Simulation summary

With PBE, we obtain for rhombohedral lithium osmium iron nitride Li₂OsFeN₆ [R-3] (at 4 GPa) a volume of 9 Å³ per atom. With PBE, we obtain for CsCl-type IrGa (remark: doubtful: differences from other cells or methods may come from unequal k-meshes, smearings or other settings) a shear modulus (Hill average) of 52.20 GPa, a Young's modulus (Hill average) of 145.0 GPa, an elastic constant C11 of 277.5 GPa, an elastic constant C12 of 188.0 GPa, an elastic constant C44 of 57.88 GPa and a Poisson's ratio (Hill average) of 0.389. Calculations on Be2Ir4GaAl [R-3m] (+0.8% biaxial strain in the (0001) plane) with r2SCAN yield a volume of 12 Å³ per atom. With PBEsol, we obtain for monoclinic dysprosium tantalate [P2/c] (-2% strain applied along the [010] axis) (remark: not the ground state) a net magnetic moment of 0.8 μB per atom. With HSE06@PBE, we obtain for InS [R3m] a theoretical band gap of 1.3 eV. In the lab, InS (orthorhombic, Pnnm) shows a band gap of 2.11 eV (single crystal, 10 K, optical absorption). With PBE, we obtain for tetragonal tungsten molybdenum oxide WMoO₆ [P4mm] a formation energy of -2.0 eV per atom. Calculations on monoclinic SnGeO₂ [Cm] with rev-vdW-DF2 yield a lattice constant a of 4.878 Å, a lattice constant b of 4.703 Å, a lattice constant c of 11.59 Å, a density of 5.579 g/cm³, a mean distance to the nearest neighbour of 1.988 Å and a β of the conventional cell of 90.33 °. With PBEsol, we obtain for rhombohedral Mg₂SSe [R3m] a lowest optical phonon at the zone centre (negative if imaginary) of 65.25 cm⁻¹. Calculations on AuAlCr4S8 [F-43m] with MACE-MPA-0 (machine-learned potential) yield a volume of 18 Å³ per atom. Calculations on trigonal lithium hexafluoromanganate(IV) [P-3m1] (+2% isotropic strain within the (0001) plane) with PBEsol yield a net magnetic moment of 0.3 μB per atom. With PBEsol, we obtain for In6P3As2Sb [P-4m2] (at 4 GPa) a change in volume of -5.797 %. Calculations on orthorhombic sodium lithium manganese sulfide NaLiMn₂S₄ [Pmm2] (+0.5% isotropic strain within the (001) plane) with PBE (remark: not the ground state) yield a theoretical band gap of 0.0 eV. Calculations on monoclinic tungsten molybdenum nitride W₄MoN₅ [Cm] (at 4 GPa) with r2SCAN yield a density of states within about 0.2 eV of the Fermi level of 0.504 states/eV per atom. With PBE, we obtain for cubic rubidium cadmium trifluoride a mean electron effective mass of 0.43 electron masses. With PBEsol, we obtain for a two-dimensional structure of BiSbSe₂Te (biaxially strained in plane by -1%) an ionization potential of 5.5 eV. With r2SCAN, we obtain for cristobalite-type boron phosphate [I-4] (+0.75% isotropic strain within the (001) plane) a lattice constant a of 4.387 Å, a lattice constant c of 6.633 Å, a density of 2.752 g/cm³, a mean distance to the nearest neighbour of 1.475 Å, a shortest distance from B to its first shell of neighbours of 1.464 Å and a longest distance from B to its first shell of neighbours of 1.464 Å. Experiment gives BPO4 (tetragonal, I-4) a = 4.338, c = 6.651 Å (hydrothermally grown). Experiment gives unstrained BPO4 (high-cristobalite type, I-4) a density of 2.76 g/cm³ (flotation).